First-principles data

| Crystal | Symmetry | System | Method | Volume [Å³ per atom] | observed |
|---|---|---|---|---|---|
| ordered Zn$_{0.6}$Cd$_{0.2}$Hg$_{0.2}$Se$_{0.2}$Te$_{0.8}$ | Pm | -1.5% uniaxial strain along [010] | GGA-PBEsol | 29.2 | - |
| CsCl-type AlRh | - | +0.75% biaxial strain in the (001) plane | LAK | 13.7 | - |
| CdO | P6$_{3}$mc | at 4 GPa | PET-MAD-S 1.6 (machine-learned potential) | 15.7 | CdO (Fm-3m) at ambient pressure: volume = 12.94 Å³/atom (diffraction) |
| Rb2PuO2Cl4 | C2/m | - | mBEEF | 27.8 | volume = 26.12 Å³/atom (100 K, diffraction) |
| Pb3F4Br2 | P-3m1 | - | r2SCAN meta-GGA | 23.5 | - |
| Ta$_{3}$W$_{13}$ | Amm2 | - | PET-MAD-S 1.6 (machine-learned potential) | 16.3 | - |
| Ti6Co5Pd | Immm | - | MACE-MPA-0 (machine-learned potential) | 13.7 | - |
| SnSi6C2Ge5 | R3m | at 1.5 GPa | r2SCAN meta-GGA | 18.6 | - |